Simulation summary

formula	symmetry	system	method	result	expt.
CsScTe2	No. 166	-	SevenNet-l3i5 (machine-learned potential)	enthalpy of formation -1.26 eV per atom	-
chalcopyrite MgSiAs2	No. 122	shear strain of +3.6% between the [001] and [100] directions	HSE06	computed Eg 1.74 eV	unstrained MgSiAs2 (I-42d): band gap = 1.83 eV